Simulation summary

BAs [#42], isolated sheet, number of layers: 3
functional: LDA
ionization potential (IP): 4.8 eV

NaLi2Cu3Cl6 [#157]
functional: PBE
volume: 22 Å³/atom

TiTaCoAl3 [Amm2], (010) surface, 5.6 Å film
functional: PBEsol
calculated bandgap energy: 0.0 eV

awaruite (Ni3Fe), neutral Fe-site vacancy, periodic cell with 32 atoms
functional: LDA
remark: doubtful
density of electronic states g(E) within roughly 0.4 eV on either side of the Fermi level: 0.966 states/eV per atom

ferroelectric LiNbO3 [R3c], (11-20) surface, 7.7 Å film
functional: PBE
remark: doubtful: it includes the strain energy of another functional's geometry
surface energy per unit area: 1.0 J m⁻²

Hf2Zr2C3N [R-3m], (11-20) surface, 8.2 Å film
functional: r2SCAN+rVV10
density of electronic states g(E) within roughly 0.2 eV on either side of the Fermi level: 0.246 states/eV per atom

ZnCdC2O6 [#148]
functional: PBEsol+D3(BJ)
volume: 10 Å³/atom

Al2AsP [#26]
functional: HSE06@PBE
calculated bandgap energy: 2.4 eV

H4PF [#186], neutral H-site vacancy (next to 1 P), periodic cell with 36 atoms
functional: HSE06@PBE
calculated gap between the highest occupied and lowest unoccupied levels: 3.279 eV
net μ_spin per cell: 1 μB
highest spin magnetic moment among all atomic sites: 0.353 μB

Pb4SnSe4Te [#160]
functional: PBE
remark: doubtful: it includes the strain energy of another functional's geometry
enthalpy of formation: -0.5 eV per atom

LiInTe2 [#156], (11-20) facet, thickness t = 6.8 Å
functional: LDA
remark: doubtful: it includes the strain energy of another functional's geometry
surface energy per unit area: 0.4 J m⁻²

Ca2Zn2S3Se [#156], (11-20) facet, thickness t = 10.4 Å
functional: PBE
nearest-neighbor distance averaged over all atoms: 2.473 Å
film thickness t from the outermost nuclear positions: 9.053 Å
shortest nearest-neighbor distance: 2.272 Å

Mo2S3Se [#8], isolated sheet, 1-layer slab
functional: LDA
remark: doubtful
ionization potential (IP): 6.1 eV

B2 CoAl [#221]
functional: LDA
density of electronic states g(E) within roughly 0.2 eV on either side of the Fermi level: 0.460 states/eV per atom
mean magnitude of the group velocity on the Fermi surface: 3.162 10⁵ m/s

Sn2SbS2I3 [#36], isolated sheet, 1-layer slab
functional: rev-vdW-DF2
harmonic mean of the directional hole effective masses: 2.191 m_e

PtPdGeSi [#11], (010) facet, thickness t = 5.4 Å
functional: r²SCAN
density of electronic states g(E) within roughly 0.2 eV on either side of the Fermi level: 0.439 states/eV per atom

MgAg2Al [#225]
functional: PBE+D3
density of electronic states g(E) within roughly 0.2 eV on either side of the Fermi level: 0.206 states/eV per atom
mean magnitude of the group velocity on the Fermi surface: 13.54 10⁵ m/s

orthorhombic LaScO3 [Pnma], (100) surface, 8.7 Å film
functional: PBEsol
E_vac − E_CBM: 2.1 eV

SrGa2Al2 [#44], (010) facet, thickness t = 8.9 Å
functional: PBEsol
surface energy per unit area: 0.8 J m⁻²

Cd4Te3Se [#160], neutral Cd-site vacancy (site 2 of 2), referenced to the elemental phases, 32 atoms per supercell, biaxial ε_∥ = -3% in (111)
functional: SevenNet-l3i5 (machine-learned potential)
ΔE_f: 1.0 eV

Ga5AlP6 [#156], Sn-on-Ga substitution (site 1 of 5), 20% Sn-doped
functional: r²SCAN
remark: doubtful: the moment doesn't fit the electron count, so bands are partly filled on this k-mesh
calculated largest spacing between adjacent energy levels near the Fermi level: 0.428 eV
calculated gap between the highest occupied and lowest unoccupied levels: 0.000 eV

In3GaSe4 [#156], Ge-on-In substitution (site 2 of 3), 8.33% Ge-doped
functional: PBEsol
remark: doubtful: the moment doesn't fit the electron count, so bands are partly filled on this k-mesh
net μ_spin per cell: 0.556 μB
highest spin magnetic moment among all atomic sites: 0.075 μB

Cd5HgS6 [Pm], neutral S vacancy (site 3 of 6), 24-atom cell, from the pure elements
functional: PBEsol
ΔE_f: 2.0 eV

MnZnCl4 [C2/m], sheet, 1 layer
functional: rVV10
highest spin magnetic moment among all atomic sites: 4.354 μB

hexagonal NbSi2, (0001) facet, thickness t = 10.9 Å
functional: r2SCAN+rVV10
work function: 4.1 eV
measured: NbSi2 (P6222): work function = 4.18 eV (298 K)

SrIn2P2 [#194], (11-20) facet, thickness t = 8.2 Å
functional: PET-OMAD-S+D3(BJ) (machine-learned potential)
surface energy per unit area: 1.1 J m⁻²

Ga2TeS, isolated sheet
functional: HSE06@PBE
remark: doubtful
ionization potential (IP): 5.1 eV

SnSi4Ge11 [#6]
functional: SevenNet-l3i5 (machine-learned potential)
enthalpy of formation: 0.0 eV per atom

beta-quartz GeO2
functional: WC
volume: 16 Å³/atom
measured: GeO2 (P42/mnm): volume = 9.26 Å³/atom (diffraction)

CsRbScTlCl6 [#216]
functional: PBEsol
enthalpy of formation: -1.9 eV per atom

zinc-blende AlP [#216], Te-on-P substitution, sublattice concentration 1/16
functional: PBE+D3
remark: doubtful: it includes the strain energy of another functional's geometry
substitution energy E_sub: 1.4 eV

ReFe3 [#194], (0001) facet, thickness t = 8.0 Å
functional: PBE
remark: doubtful
density of electronic states g(E) within roughly 0.2 eV on either side of the Fermi level: 1.549 states/eV per atom